Simulation summary

orthorhombic LaScO₃ by HSE06, of the electrons alone, at long wavelengths => optical anisotropy Δn 0.039, refractive index 2.074; vs lab value: LaScO3 (Pnma): refractive index = 2.15 (film, ellipsometry at 400 nm)